Computed values

[HSE06 hybrid DFT] BaCaGa4O8 (space group Imm2): theoretical least direct gap = 4.89 eV, theoretical band gap with spin-orbit coupling = 4.89 eV
[HSEsol] CdAsP (space group Pna2_1): theoretical least direct gap = 1.93 eV, theoretical band gap with spin-orbit coupling = 1.77 eV, density = 4.92 g/cm³, energy above competing phases = 26 meV/atom
[HSE06 hybrid DFT] BaLu2O4 (space group Cmcm): theoretical least direct gap = 4.43 eV, theoretical band gap with spin-orbit coupling = 4.36 eV
[HSE06 hybrid DFT] CaH2P2O7 (space group C2/c): theoretical least direct gap = 7.78 eV
[HSE06 hybrid DFT] Li2CaGeO4 (space group I-42m): theoretical least direct gap = 6.23 eV, density = 3.63 g/cm³, energy above competing phases = -4 meV/atom
[HSE06 hybrid DFT] BaMn2Ru4O11 (space group C2/c): theoretical least direct gap = 0.23 eV
[HSE06 hybrid DFT] Ta2O2(Se2O5)(SeO3)2 (space group Pc): theoretical least direct gap = 4.12 eV
[HSE06 hybrid DFT] Ga2Te3 (space group Cc): theoretical least direct gap = 1.58 eV, theoretical band gap with spin-orbit coupling = 1.16 eV; vs experiment: Ga2Te3 (defect zincblende, F-43m): band gap = 1.35 eV
[PBE0] ZrSnF6 (space group P2/c): theoretical least direct gap = 5.70 eV, theoretical band gap with spin-orbit coupling = 5.67 eV, density = 4.46 g/cm³, energy above competing phases = -5 meV/atom; vs experiment: ZrSnF6 (phase not stated): density = 4.21 g/cm³ (298 K)
[HSE06 hybrid DFT] Hg2ZnSe3 (space group Imm2): theoretical least direct gap = 0.51 eV, theoretical band gap with spin-orbit coupling = 0.41 eV
[HSEsol] Ag2S3 (space group Fdd2): theoretical least direct gap = 1.97 eV, theoretical band gap with spin-orbit coupling = 1.93 eV, density = 4.47 g/cm³, energy above competing phases = 56 meV/atom
[HSE06 hybrid DFT] ZnSnSbP (space group Cc): theoretical least direct gap = 0.92 eV
[HSE06 hybrid DFT] Ba7Ti2Nb4O21 (space group R-3m): theoretical least direct gap = 4.03 eV
[HSE06 hybrid DFT] Cu2BeGeSe4 (space group I-42m): theoretical least direct gap = 0.88 eV, density = 5.33 g/cm³, energy above competing phases = 24 meV/atom
[HSE06 hybrid DFT] Pb2TeSe (space group R-3m): theoretical least direct gap = 0.94 eV; vs experiment: PbSe0.5Te0.5 (alloy, Fm-3m): band gap = 0.3 eV (300 K, optical gap)
[HSE06 hybrid DFT] CuPt-ordered Ga0.5Al0.5As (space group R3m): theoretical least direct gap = 1.69 eV, density = 4.46 g/cm³, energy above competing phases = 3 meV/atom
[r²SCANh] Mg3MoN4 (space group Pmn2_1): theoretical least direct gap = 4.29 eV, theoretical band gap with spin-orbit coupling = 4.20 eV, density = 3.68 g/cm³, energy above competing phases = -74 meV/atom
[HSE06 hybrid DFT] α-Ga4GeO8 (space group C2/m): theoretical least direct gap = 4.27 eV, theoretical band gap with spin-orbit coupling = 4.25 eV
[HSE06 hybrid DFT] Ga3O3(AsO4) (space group R3m): theoretical least direct gap = 4.75 eV
[HSE06 hybrid DFT] ordered ZnTe0.8Se0.2 (space group P3m1): theoretical least direct gap = 1.51 eV
[HSE06 hybrid DFT] K2Hf2S5 (space group C2/c): theoretical least direct gap = 3.27 eV
[HSE06 hybrid DFT] Y2HfO5 (space group Cmcm): theoretical least direct gap = 5.94 eV, theoretical band gap with spin-orbit coupling = 5.79 eV
[HSE06 hybrid DFT] aluminate sodalite Sr4Al6O12S: theoretical least direct gap = 4.45 eV, theoretical band gap with spin-orbit coupling = 4.44 eV
[HSE06 hybrid DFT] gamma-MgH2: theoretical least direct gap = 4.88 eV
[HSE06 hybrid DFT] Ca3WO6 (space group R-3): theoretical least direct gap = 4.90 eV
[r²SCANh] Pr2SiO4(CN2) (space group P-1) (remark: 4f levels left out): theoretical least direct gap = 5.05 eV, theoretical band gap with spin-orbit coupling = 5.00 eV
[HSE06 hybrid DFT] Ca3ZnAl4O10 (space group Pca2_1): theoretical least direct gap = 5.39 eV
[r2SCAN meta-GGA] LaAgO3 (space group Pnma): theoretical least direct gap = 0.74 eV
[r2SCAN meta-GGA] (CH8N5)(C4N5) (space group P21): theoretical least direct gap = 3.65 eV
[HSE06 hybrid DFT] Bi3SbS6 (space group P2_1/m): theoretical least direct gap = 1.89 eV
[HSE06 hybrid DFT] Li2MgCdP2 (space group P-4m2): theoretical least direct gap = 2.23 eV, theoretical band gap with spin-orbit coupling = 2.03 eV, density = 3.22 g/cm³, energy above competing phases = 1 meV/atom
[HSE06 hybrid DFT] CsTaN2 (space group I-42d): theoretical least direct gap = 3.26 eV, theoretical band gap with spin-orbit coupling = 3.14 eV, density = 6.66 g/cm³, energy above competing phases = -182 meV/atom; vs experiment: CsTaN2 (Fd-3m): band gap = 2.2 eV (powder, diffuse reflectance)